Computed values

zinc-blende GaAs, +3% biaxial strain parallel to (001), zero out-of-plane strain by GFN1-xTB (tight binding) (remark: without LO-TO splitting) -> highest phonon wavenumber at q = 0 (without LO–TO splitting) 192 1/cm [experiment: unstrained GaAs (F-43m): highest zone-centre phonon = 267.5 cm⁻¹ (zone-centre TO phonon)]
trigonal AgScO$_{2}$ (P3m1) by PBE -> mean atomic volume 16 Å^3/atom
tetragonal Fe$_{5}$Co$_{2}$PdNi$_{2}$ (P4/mmm), [001] axis strained uniaxially by -0.75% by EAM (force field) (remark: doubtful: it relaxed to a cell whose proportions differ from the given one's by over 8%) -> E$_{strained}$ − E$_{unstrained}$ 0.082 meV per atom, axial stress under uniaxial loading (tensile positive) -0.309 GPa
monoclinic CoCuAl (Pm) by PBE+D2 -> electronic density of states near the Fermi level (within about 0.4 eV) 0.835 states/eV per atom, spin polarization around the Fermi energy -45.39 %, max. atomic spin moment m$_{s}$ 1.127 μB
tetragonal ordered Hf$_{0.25}$Zr$_{0.25}$Ti$_{0.5}$O$_{2}$ (P422), -4.5% strain along the [110] axis, no transverse cell relaxation by SCAN (remark: doubtful) -> conduction-band effective mass 3.38 mₑ
orthorhombic Co$_{3}$Ni$_{5}$B$_{4}$ (Amm2), (001) biaxial strain, ε = -3% by PBE -> lattice constant a 4.108 angstrom, lattice parameter b 6.818 angstrom, c 7.231 angstrom, ρ 8.419 g/cm^3, avg. NN distance r$_{NN}$ 2.057 angstrom, shortest B–X distance (X in the first shell) 1.938 angstrom
tetragonal BaSr$_{2}$Ru$_{3}$O$_{9}$ (P4/mmm) by PBE -> mean atomic volume 13 Å^3/atom
orthorhombic FePtB$_{2}$ (Imma), at the lattice parameters of FeNiB$_{2}$ by PBEsol -> avg. NN distance r$_{NN}$ 1.905 angstrom, mean Pt-site bond distance (CN = 7) 2.171 angstrom
cubic AlN (F$\bar{4}$3m) by MS2 (remark: doubtful) -> hole conductivity effective mass (directional harmonic mean) 0.652 mₑ
rhombohedral ordered In$_{0.125}$Al$_{0.875}$P (R3m) by PBE+D3 -> mean atomic volume 21 Å^3/atom
orthorhombic ordered In$_{0.75}$Ga$_{0.25}$P$_{0.25}$As$_{0.75}$ (Pmm2), [100] axis strained uniaxially by +1.5% by PET-OMat-S (machine-learned potential) -> E$_{strained}$ − E$_{unstrained}$ 1.453 meV per atom, axial stress under uniaxial loading (tensile positive) 1.130 GPa
tetragonal MnP$_{4}$ (I4/mmm), initially I4/mmm by r²SCAN (remark: not the ground state) -> magnetization M 0.5 μB/atom
monoclinic Rb$_{2}$GeS$_{3}$ (C2/m) by PBEsol -> calculated bandgap 2.2 eV
monoclinic GeC$_{3}$O$_{8}$ (C2) by SCAN -> mean atomic volume 9 Å^3/atom
orthorhombic IrFe$_{3}$ (Cmmm), external pressure of 4 GPa by r²SCAN -> mean atomic volume 13 Å^3/atom
rhombohedral MgSiO$_{3}$ (R3c), (0001) biaxial strain, ε = -1.2% by PBE -> hole conductivity effective mass (directional harmonic mean) 1.732 mₑ, E$_{strained}$ − E$_{unstrained}$ 4.554 meV per atom, mean biaxial stress (tension positive) -6.758 GPa
tetragonal Sr₂RuSnO₆ (I4/m, No. 87), uniaxially strained by +0.5% along [001] by PBEsol -> mean atomic volume 13 Å^3/atom
trigonal GeTaCSn (P3m1), external pressure of 12 GPa by PBEsol -> lattice constant a 3.161 angstrom, c 15.44 angstrom, ρ 9.552 g/cm^3, avg. NN distance r$_{NN}$ 2.249 angstrom, shortest C–X distance (X in the first shell) 1.996 angstrom, longest C bond length in the first coordination shell 2.149 angstrom
cubic CdTe by GW (G₀W₀@PBE) -> calculated direct band gap 1.357 eV [experiment: band gap = 1.5 eV (sphalerite, at Γ)]
Sn2ZrPtS4Se4, sheet, +3% uniaxial strain in its plane, at right angles to a shortest lattice vector by PET-MAD-S 1.6 (machine-learned potential) -> E$_{strained}$ − E$_{unstrained}$ 7.065 meV per atom, 2D uniaxial stress σ (positive in tension) 1.867 N/m
α-LiAlO$_{2}$ (R$\bar{3}$m) by PBEsol -> ρ 3.401 g/cm^3, avg. NN distance r$_{NN}$ 1.962 angstrom, lattice constant a 2.803 angstrom, c 14.19 angstrom, mean Al-site bond distance (CN = 6) 1.915 angstrom [experiment: density = 3.401 g/cm³ (α), a = 2.799, c = 14.18 Å (α)]
2H-SiC, (11$\bar{2}$0) biaxial strain, ε = +1% by PBEsol -> lattice constant a 3.102 angstrom, c 5.108 angstrom, ρ 3.149 g/cm^3, avg. NN distance r$_{NN}$ 1.893 angstrom, shortest Si–X distance (X in the first shell) 1.893 angstrom, longest Si bond length in the first coordination shell 1.916 angstrom [experiment: unstrained SiC (2H wurtzite, P63mc): density = 3.2 g/cm³ (single crystal, X-ray density, X-ray diffraction); unstrained SiC (2H, P63mc): a = 3.076, c = 5.058 Å]
monoclinic In$_{6}$Se$_{7}$ (P2$_{1}$/m) by LDA -> mean atomic volume 25 Å^3/atom [experiment: In6Se7 (P21): volume = 25.55 Å³/atom (diffraction)]
tetragonal CaPbSn$_{2}$O$_{6}$ (I$\bar{4}$2m) by PBE -> mean atomic volume 13 Å^3/atom